When rhombohedral InGa4P3As2 in R3m, #160 (+1.5% uniaxial strain along [11-20]) is calculated with r2SCAN, the V/N is 22.5 Å^3/atom.
When orthorhombic ordered AlP0.8As0.2 in Imm2, #44 is calculated with r2SCAN, the compression modulus is 88 GPa.
We ran r2SCAN on cubic copper(I) tetracyanoborate (CuBC4N4) in P-43m, #215 (-1.2% biaxial strain in the (111) plane) (remark: without LO-TO splitting) and found that its highest optical phonon frequency at Γ is 2320 cm-1.
We ran PBEsol on tetragonal CoAu in P4/nmm, #129 and found that its magnetization M is 0.83 μ_B/atom.
We ran HSE06+BSE on zircon-type yttrium orthoarsenate and found that its exciton binding energy (lowest direct state) is 0.828 eV and its refractive index at λ = 589 nm from the Bethe–Salpeter equation is 1.914.
We ran PET-OMat-S (machine-learned potential) on CuCo2Al3 in P4/mmm and found that its V/N is 12.2 Å^3/atom.
We ran r2SCAN on rhombohedral ordered InP0.25Sb0.75 in R3m, #160 and found that its computed band-gap energy is 0.00 eV.
When tetragonal Li2MgCdAs2 in P-4m2, #115 is calculated with PBEsol, the harmonic mean of the directional hole effective masses is 0.161 m0, the arithmetic mean of the Voigt and Reuss shear moduli is 34.61 GPa, the VRH-averaged elastic modulus E is 84.58 GPa, the c11 is 99.47 GPa and the c12 is 24.24 GPa.
We ran PET-OMat-S (machine-learned potential) on TiRuNiZn in Pmmm (remark: without LO-TO splitting) and found that its highest optical phonon frequency at Γ is 265 cm-1.
We ran PBEsol on cubic MgScIrSi in F-43m, #216 and found that its V/N is 15.1 Å^3/atom.
When cubic ordered Sr0.75Ca0.25S in Pm-3m, #221 is calculated with r2SCAN, the ε(0) is 11.9.
When tetragonal Ba2SbBr in P4/mmm, #123 (on the lattice of Sr2SbBr) is calculated with r2SCAN+rVV10, the computed band-gap energy is 0.00 eV.
We ran r2SCAN on tetragonal Rb5KSOTe in P4mm, #99 and found that its V/N is 45.2 Å^3/atom.
When orthorhombic K2MgH3F in Immm, #71 (at 3 GPa) is calculated with HSE06, the computed direct band gap is 5.248 eV.
We ran HSE06+D3(BJ) on monoclinic ordered GaTe0.75Se0.25 in Pm, #6 (+3% shear strain between [100] and [010]) (remark: without LO-TO splitting) and found that its highest optical phonon frequency at Γ is 301 cm-1.
When tetragonal Cu2CaGeTe4 in I-42m, #121 (-1.6% biaxial strain in the (100) plane) is calculated with GAM, the energy difference ΔE with respect to the unstrained lattice is 2.041 meV per atom and the mean in-plane stress (negative in compression) is -0.553 GPa.
When orthorhombic copper(II) sulphide (CuS) in Pmmn, #59 is calculated with HSE12s, the computed band-gap energy is 0.00 eV.
When tetragonal magnesium scandium selenide (MgSc2Se4) in I-42m, #121 is calculated with PBEsol (remark: without LO-TO splitting), the highest optical phonon frequency at Γ is 297 cm-1.
Measurements on NbSe2 (P-6m2) find a volume of 22.24 Å³/atom (diffraction). We ran BEEF-vdW on 1T-niobium(IV) selenide and found that its V/N is 23.2 Å^3/atom.
We ran BLYP on orthorhombic BaAg2VS4 in I222, #23 and found that its ΔH_f is -1.04 eV per atom.
When tetragonal AgInAt4 in I-4, #82 (+0.8% biaxial strain in the (001) plane) is calculated with PBEsol, the lowest ω_opt(Γ) (< 0 if imaginary) is 19.68 cm-1.
When Nb5Zn in P-62m is calculated with PBEsol, the D(E) averaged from about 0.2 eV below to about 0.2 eV above E_F is 1.285 states/eV per atom, the unscreened plasma energy averaged over polarisation directions is 4.250 eV, the ħω_p,ab is 4.383 eV, the unscreened plasma frequency along c is 3.972 eV, the orientationally averaged ρλ figure of merit is 8.851 10⁻¹⁶ Ω m² and the ρ_0λ within the basal plane is 8.573 10⁻¹⁶ Ω m².
When tetragonal strontium orthogermanate (Sr2GeO4) in I4/mmm, #139 (+1% biaxial strain in the (001) plane) is calculated with r2SCAN (remark: without LO-TO splitting), the highest optical phonon frequency at Γ is 587 cm-1.
Experiment gives Ni3Sn (LT, P63/mmc) a formation enthalpy of -99.6 kJ/mol (298 K, nominal composition Ni0.74Sn0.26, tin solution calorimetry). We ran OFR2 on Cu3Au-type Ni3Sn and found that its ΔH_f is -0.18 eV per atom.
When monoclinic SnZrS3Se in Cm, #8 is calculated with LDA (VWN), the D(E) averaged from about 0.2 eV below to about 0.2 eV above E_F is 0.181 states/eV per atom.
When CuNiGe3O8 in Cm (-2.25% biaxial strain in the (100) plane) is calculated with HISS, the magnetization M is 0.23 μ_B/atom.
We ran MS0 on rhombohedral PdAu2Zn2 in R-3m, #166 (at 3 GPa) and found that its D(E) averaged from about 0.2 eV below to about 0.2 eV above E_F is 0.202 states/eV per atom.
We ran LDA on tetragonal ZnAg5 in P4/mmm, #123 (remark: doubtful: it includes the strain energy of another functional's geometry) and found that its ΔH_f is 0.00 eV per atom.
When Cu2HgSnSe3Te in Cm is calculated with PBEsol, the lowest ω_opt(Γ) (< 0 if imaginary) is 35.29 cm-1.
When trigonal ordered Mg0.5Zn0.5Se in P3m1, #156 is calculated with RPA@r2SCAN, the ΔH_f is -1.19 eV per atom.
As measured, unstrained RbScO2 (P63/mmc) has a volume of 14.63 Å³/atom (diffraction). When hexagonal RbScO2 in P6_3/mmc, #194 (-1% uniaxial strain along [1-100]) is calculated with PBEsol, the V/N is 14.2 Å^3/atom.
We ran PET-OMAD-S (machine-learned potential) on trigonal CaMgPd2Ge2 in P-3m1, #164 and found that its lowest ω_opt(Γ) (< 0 if imaginary) is 81.15 cm-1.